Simulation summary

| Crystal | Symmetry | System | Method | Result | experiment |
|---|---|---|---|---|---|
| WC-type molybdenum monocarbide | - | under 20 GPa pressure | PBEsol | D(E) averaged from about 0.2 eV below to about 0.2 eV above E_F 0.199 states/eV per atom; ⟨v_F⟩ 6.018 10⁵ m/s; Drude plasma energy ħω_p averaged over directions 4.499 eV; ω_p (basal plane) 4.656 eV; Drude plasma energy ħω_p along the c axis 4.168 eV; ρ × λ (directional average) 15.58 10⁻¹⁶ Ω m² | - |
| Pd | Fm-3m | +2.25% biaxial strain in the (001) plane | PBEsol | D(E) averaged from about 0.2 eV below to about 0.2 eV above E_F 2.080 states/eV per atom; ⟨v_F⟩ 3.036 10⁵ m/s; Drude plasma energy ħω_p averaged over directions 7.500 eV; ω_p (basal plane) 7.515 eV; Drude plasma energy ħω_p along the c axis 7.470 eV; ρ × λ (directional average) 4.079 10⁻¹⁶ Ω m² | unstrained Pd (Fm-3m): plasma energy 6.5 eV (crystalline, Drude fit), plasma energy 5.67 eV (from infrared Drude fit, optical) |
| TaMoN2 | Imm2 | - | PBEsol | D(E) averaged from about 0.2 eV below to about 0.2 eV above E_F 0.339 states/eV per atom; ⟨v_F⟩ 5.088 10⁵ m/s; VRH shear modulus G 224.0 GPa; Hill-averaged Young's modulus 558.6 GPa; Drude plasma energy ħω_p averaged over directions 4.912 eV; ρ × λ (directional average) 10.89 10⁻¹⁶ Ω m² | - |
| bcc columbium | - | - | r²SCAN | D(E) averaged from about 0.2 eV below to about 0.2 eV above E_F 1.454 states/eV per atom; ⟨v_F⟩ 5.848 10⁵ m/s; Drude plasma energy ħω_p averaged over directions 9.261 eV; ρ × λ (directional average) 3.966 10⁻¹⁶ Ω m² | plasma energy 7.21 eV (from infrared Drude fit, optical), product of resistivity and mean free path 3.72 10⁻¹⁶ Ω m² (the material constant of Mayadas et al.) |
| NaCl-type indium(II) telluride | - | (111) biaxial strain, ε_∥ = -3%, ε_⊥ = 0 | vdW-DF-C09 | D(E) averaged from about 0.2 eV below to about 0.2 eV above E_F 0.428 states/eV per atom; ⟨v_F⟩ 10.65 10⁵ m/s; average in-plane normal stress (+ tensile, − compressive) -3.608 GPa | - |
| CsCl-type Mg0.5Hg0.5 | - | - | PBEsol | D(E) averaged from about 0.2 eV below to about 0.2 eV above E_F 0.344 states/eV per atom; ⟨v_F⟩ 14.15 10⁵ m/s; VRH shear modulus G 14.37 GPa; Hill-averaged Young's modulus 39.72 GPa; C11 64.32 GPa; C12 52.09 GPa | - |
| LiPt3 | Pm-3m | constrained to the LiAu3 lattice | SCAN | D(E) averaged from about 0.2 eV below to about 0.2 eV above E_F 0.626 states/eV per atom; ⟨v_F⟩ 5.065 10⁵ m/s | - |
| body-centered cubic molybdenum | - | under 2.5 GPa pressure | r²SCAN | D(E) averaged from about 0.2 eV below to about 0.2 eV above E_F 0.563 states/eV per atom; ⟨v_F⟩ 8.349 10⁵ m/s; Drude plasma energy ħω_p averaged over directions 8.764 eV; ρ × λ (directional average) 6.171 10⁻¹⁶ Ω m² | Mo (Im-3m): product of resistivity and mean free path 7.7 10⁻¹⁶ Ω m² (film, 295 K, by Fuchs' model, Fuchs-Sondheimer fit of resistivity against thickness); Mo (Im-3m) at ambient pressure: plasma energy 7.46 eV (Drude fit by eye to infrared optical constants) |
| rock-salt lanthanum monosulphide | Fm-3m | (001) biaxial strain, ε = -1% | WC | D(E) averaged from about 0.2 eV below to about 0.2 eV above E_F 0.546 states/eV per atom; ⟨v_F⟩ 7.174 10⁵ m/s | - |
| HfZr2AlN4 | I-4m2 | - | PBE | D(E) averaged from about 0.2 eV below to about 0.2 eV above E_F 0.203 states/eV per atom | - |
| TlPd3 | I4/mmm | constrained to the NbPd3 lattice | PBE | D(E) averaged from about 0.2 eV below to about 0.2 eV above E_F 0.520 states/eV per atom; ⟨v_F⟩ 5.819 10⁵ m/s | - |
| ReC2 | P63/mmc | on the lattice of ReB2 | PBEsol | D(E) averaged from about 0.2 eV below to about 0.2 eV above E_F 0.563 states/eV per atom; Drude plasma energy ħω_p averaged over directions 8.281 eV; ω_p (basal plane) 7.903 eV; Drude plasma energy ħω_p along the c axis 8.990 eV; ρ × λ (directional average) 4.736 10⁻¹⁶ Ω m²; product of resistivity and electron mean free path in the ab plane 5.638 10⁻¹⁶ Ω m² | - |
| rock-salt hafnium(IV) carbide | Fm-3m | under 8 GPa pressure | r²SCAN | D(E) averaged from about 0.2 eV below to about 0.2 eV above E_F 0.121 states/eV per atom; Drude plasma energy ħω_p averaged over directions 3.683 eV; ρ × λ (directional average) 27.64 10⁻¹⁶ Ω m² | - |
| hcp metallic silver | P6_3/mmc | under 4.5 GPa pressure | SCC-DFTB (tight binding) | D(E) averaged from about 0.2 eV below to about 0.2 eV above E_F 0.334 states/eV per atom; ⟨v_F⟩ 11.58 10⁵ m/s | - |
| hexagonal close-packed elemental magnesium | - | - | r²SCAN | D(E) averaged from about 0.2 eV below to about 0.2 eV above E_F 0.388 states/eV per atom; Drude plasma energy ħω_p averaged over directions 7.375 eV; ω_p (basal plane) 7.195 eV; Drude plasma energy ħω_p along the c axis 7.723 eV; ρ × λ (directional average) 10.53 10⁻¹⁶ Ω m²; product of resistivity and electron mean free path in the ab plane 10.92 10⁻¹⁶ Ω m² | - |
| SrAl2Si2 | P-3m1 | - | PBEsol | D(E) averaged from about 0.2 eV below to about 0.2 eV above E_F 0.150 states/eV per atom; Drude plasma energy ħω_p averaged over directions 2.075 eV; Drude plasma energy ħω_p along the c axis 1.398 eV; ρ × λ (directional average) 58.17 10⁻¹⁶ Ω m²; product of resistivity and electron mean free path in the ab plane 48.08 10⁻¹⁶ Ω m²; bulk resistivity × MFP, c direction 100.3 10⁻¹⁶ Ω m² | - |